Zn3CdTe2Se2 [No. 35] by PET-OMAD-S (machine-learned potential) -> volume 26.6 Å³/atom
Mo2S3Se [C2/m] by DFT-LDA -> volume 17.7 Å³/atom
ScBN2 [No. 12] by GGA-PBE -> volume 9.3 Å³/atom
MgZn4S5 [No. 160] by GGA-PBE -> volume 20.7 Å³/atom
IrNiSi2 [No. 31] by GGA-PBE -> volume 13.5 Å³/atom
BaSr3Ag8As8 [No. 139] by GGA-PBE -> volume 23.0 Å³/atom
Cs2Ga2Te3S [No. 1] by GGA-PBE -> volume 41.5 Å³/atom
YSc2AlO6 [No. 146] by MACE-MPA-0+D3(BJ) (machine-learned potential) -> volume 11.6 Å³/atom
D022 TaGa3 by MACE-MPA-0 (machine-learned potential) -> volume 15.7 Å³/atom; vs experiment: volume 16.05 Å³/atom (diffraction)
Sn2Ge3Se2Te3 [Cm] by SevenNet-0 (machine-learned potential) -> volume 29.1 Å³/atom
GaAlSbAs [No. 24] by optB88-vdW -> volume 26.6 Å³/atom
Sc3InN4 [No. 221] by PET-OMat-S (machine-learned potential) -> volume 11.9 Å³/atom